With SCAN, we obtain for the La-Sc compound La₃Sc in Imm2 (+2.4% axial strain in the [010] direction) (remark: doubtful: the average over energy may be far from the value at the Fermi level itself, and can even change the other way) a DOS within ~0.2 eV of EF of 1.622 states/eV per atom.

With DFT-PBE, we obtain for the Co-Ni-Cu compound Co₃Ni₄Cu in P4mm a DOS within ~0.2 eV of EF of 1.225 states/eV per atom, a DOS spin polarization near EF of -72.67 % and a largest local spin magnetic moment μ_spin of 1.735 μ_B.

Calculations on the Pd-Au-In compound PdAuIn₈ in C222 with DFT-r2SCAN yield a DOS within ~0.2 eV of EF of 0.419 states/eV per atom.

With rev-vdW-DF2, we obtain for Ge₃Sn₂C₃ in P3m1 (under an applied pressure of 2 GPa) a DOS within ~0.2 eV of EF of 0.310 states/eV per atom.

With DFT (LDA), we obtain for GeBiSbTe₄ in R3m (biaxially strained by +1% in the (0001) plane) (remark: doubtful) a DOS within ~0.2 eV of EF of 0.215 states/eV per atom.

With PBE+D3(BJ), we obtain for Li₄SnSiAs₄ in Amm2 (in the Li₄SnSiP₄ lattice) a DOS within ~0.2 eV of EF of 0.205 states/eV per atom.

With DFT (LDA), we obtain for NbSn₂S₆ (niobium tin sulfide) in P-3m1 a DOS within ~0.2 eV of EF of 0.261 states/eV per atom.

With DFT-PBE, we obtain for L12 PtNi3 in Pm-3m a DOS within ~0.2 eV of EF of 1.621 states/eV per atom, a Fermi velocity averaged over the Fermi surface of 2.549 10⁵ m/s, a DOS spin polarization near EF of -67.72 % and a largest local spin magnetic moment μ_spin of 0.754 μ_B.

With DFT-r2SCAN, we obtain for WTiSiGe in Pmm2 a DOS within ~0.2 eV of EF of 0.383 states/eV per atom.

With DFT-PBE, we obtain for Nb2RuNiSi2 in R-3m (remark: doubtful) a DOS within ~0.2 eV of EF of 0.291 states/eV per atom.

Calculations on ZrSi₄C₃Ge₂ in P3m1 with DFT (LDA) yield a DOS within ~0.2 eV of EF of 0.305 states/eV per atom.

Calculations on Mo₂N (molybdenum nitride) in P6₃/mmc with LDA (VWN) yield a DOS within ~0.2 eV of EF of 0.825 states/eV per atom.

With DFT-PBEsol, we obtain for the Ca-Mn-Bi compound CaMnBi₂ in P4/nmm (biaxially strained by -1% in the (110) plane) a DOS within ~0.2 eV of EF of 0.362 states/eV per atom, a largest local spin magnetic moment μ_spin of 3.603 μ_B, a ΔE vs. the undeformed cell of 1.917 meV atom⁻¹ and an average in-plane stress (σxx + σyy)/2 (tensile > 0) of -1.024 GPa. Experimentally, unstrained CaMnBi2 (P4/nmm) has an ordered moment of 3.68 μB (single crystal, for Mn, 50 K, single-crystal neutron diffraction).

With DFT-PBE, we obtain for RuNbO₄ (ruthenium niobium oxide) in Cmmm a DOS within ~0.2 eV of EF of 0.566 states/eV per atom, a DOS spin polarization near EF of -44.76 % and a largest local spin magnetic moment μ_spin of 0.624 μ_B.

With DFT-PBEsol, we obtain for PdMn in Pm-3m (at 10 GPa) a DOS within ~0.2 eV of EF of 0.587 states/eV per atom, a Fermi velocity averaged over the Fermi surface of 5.740 10⁵ m/s, a DOS spin polarization near EF of -45.97 % and a largest local spin magnetic moment μ_spin of 3.791 μ_B. Experiment gives PdMn (P4/mmm) at ambient pressure an ordered moment of 4.4 μB (for Mn, neutron diffraction).

Calculations on CrVS4 in P-6m2 (+0.75% biaxial strain in the (0001) plane) with PBE+D3(BJ) yield a DOS within ~0.2 eV of EF of 0.352 states/eV per atom, a DOS spin polarization near EF of -26.37 %, a largest local spin magnetic moment μ_spin of 0.595 μ_B, a ΔE vs. the undeformed cell of 1.020 meV atom⁻¹ and an average in-plane stress (σxx + σyy)/2 (tensile > 0) of 1.692 GPa.